Sb substituting for Mo (SbMo) (next to 6 Te) in MoSeTe (P-6m2) (substituted fraction x = 1/8) was studied in DFT-LDA (remark: doubtful: it includes the strain energy of another functional's geometry), where its substitutional energy equals 2.91 eV.

Measurements on NiTiO3 (R-3) find a = 5.032, c = 13.792 Å (diffraction). ilmenite NiTiO$_3$ was studied in GGA-PBE, where its unit-cell edge length a equals 5.066 Å and its cell parameter along the c axis equals 13.82 Å.

Within DFT-LDA, the (10-10) surface of hexagonal FeGe (P6/mmm) (slab thickness = 14.3 Å) is found to have a DOS within ~0.2 eV of E$_F$ of 0.770 states/eV per atom, an electron spin polarization in an energy window around E$_F$ of -43.67 % and a maximum site-projected spin moment of 2.189 μ_B.

A (100)-cut slab of NiSi (t ≈ 10 Å, outermost Si atoms replaced with Al) was studied in GGA-PBE, where its work function φ equals 4.13 eV.